| Compound | Space group | Case | Theory | Remark | Result | measured |
|---|---|---|---|---|---|---|
| Ba2TiMnSe6 | P-3m1 | - | DFT-HSE06 | not the ground state | total magnetic moment per atom 0.30 μB/atom | - |
| AgCs₃Te | P6₃/m | uniaxial [0001] strain of -1.5% | DFT-r2SCAN | - | a 10.09 Å; lattice parameter c 5.534 Å; mass density 4.319 g cm⁻³; average distance from each atom to its closest neighbor 3.437 Å; shortest center-to-vertex distance in the Cs coordination polyhedron 3.508 Å; longest Cs–X distance (X = first-shell neighbor) 3.941 Å | - |
| Ag₄AuNi | P4/mmm | in the Rh₄NiAu lattice | DFT-PBEsol | without LO-TO splitting | maximum zone-center phonon frequency (no LO-TO splitting) 292 cm⁻¹ | - |
| CdCuInMgSe₄ | Cm | - | optB88-vdW | - | heat of formation -0.68 eV per atom | - |
| GePd₃Sr₂ | R-3m | - | MACE-MPA-0 (machine-learned potential) | - | compression modulus 70 GPa | - |
| AuNbTi₂ | P4/mmm | - | DFT (LDA) | doubtful: it includes the strain energy of another functional's geometry | heat of formation -0.28 eV per atom | - |
| ordered In₀.₂Ga₀.₈P | R3m | - | DFT-PBEsol | - | directionally averaged hole effective mass (harmonic mean) 0.250 m₀ | - |
| CaCu₅ | F-43m | - | SOGGA | - | V/N 13.9 Å³ per atom | - |
| InGaSb | P63/mmc | - | WC | doubtful: it includes the strain energy of another functional's geometry | enthalpy of mixing ΔH_mix from the P63/mmc end members In₂Sb and Ga₂Sb 4.254 meV/atom | - |
| Sc2AsN | P4/mmm | - | DFT-r2SCAN | - | frequency of the lowest Γ-point optical mode (negative values denote imaginary frequencies) -227.6 cm⁻¹ | - |
| AsAuCa₂ | R3m | - | DFT-r2SCAN | - | V/N 28.2 Å³ per atom | - |
| Cs5K3S2Se2 | Cm | - | DFT-r2SCAN | - | mean clamped-ion dielectric constant 3.211; zero-frequency electronic refractive index (directional average) 1.792 | - |
| ordered Mg₀.₂₅Zn₀.₇₅Se₀.₂₅Te₀.₇₅ | R3m | - | DFT-r2SCAN | without LO-TO splitting | maximum zone-center phonon frequency (no LO-TO splitting) 268 cm⁻¹ | - |
| CuInMn₂S₄ | I-42m | - | B3LYP | - | frequency of the lowest Γ-point optical mode (negative values denote imaginary frequencies) 75.77 cm⁻¹ | - |
| RhAl3 | Pm-3n | - | HSE12s | - | density of electronic states g(E) within roughly 0.2 eV on either side of the Fermi level 0.124 states/eV per atom | - |
| Rh | I4/mmm | - | WC | - | V/N 14.0 Å³ per atom | Rh (Fm-3m): volume = 13.75 Å³/atom (diffraction) |
| ZnV4GaC2 | P-6m2 | - | DFT-PBEsol | - | density of electronic states g(E) within roughly 0.2 eV on either side of the Fermi level 0.495 states/eV per atom; Voigt–Reuss–Hill shear modulus 125.6 GPa; isotropic Young's modulus in the Voigt–Reuss–Hill (VRH) scheme 306.4 GPa; elastic stiffness coefficient c11 361.6 GPa; elastic stiffness coefficient c12 85.64 GPa; elastic stiffness coefficient c13 110.3 GPa | - |
| As₂Sn₂Te₅ | P-3m1 | ε_biax = -2% in the (0001) plane | rVV10 | without LO-TO splitting | maximum zone-center phonon frequency (no LO-TO splitting) 172 cm⁻¹ | - |
| FH₃La₄Se₂Te₂ | Cm | - | PET-MAD-S 1.6 (machine-learned potential) | - | transverse acoustic velocity v_T in polycrystalline form 2.467 km/s; Debye temperature from elastic wave velocities 291.2 K | - |
| BCRhY | P4/nmm | - | PET-OMat-S (machine-learned potential) | - | V/N 13.4 Å³ per atom | - |
| C₃Ti₂V | P-3m1 | - | DFT-PBEsol | - | bulk resistivity at room temperature 27.6 μΩ-cm | - |
| Tl2SnPbS3 | Cm | - | DFT-r2SCAN | - | mass density 6.988 g cm⁻³; average distance from each atom to its closest neighbor 2.733 Å; a 13.86 Å; b-axis length 4.136 Å; lattice parameter c 6.925 Å; ∠(a, c) of the conventional cell 95.88 ° | - |
| BiCsF₄ | P4/mmm | - | DFT-HSE06 | - | mass density 6.087 g cm⁻³; average distance from each atom to its closest neighbor 2.497 Å; a 4.028 Å; lattice parameter c 7.028 Å; average nearest-neighbor distance at the 8-coordinate Cs site 2.990 Å | - |
| Mg2Cd3Se5 | R-3m | - | DFT (LDA) | - | V/N 21.3 Å³ per atom | - |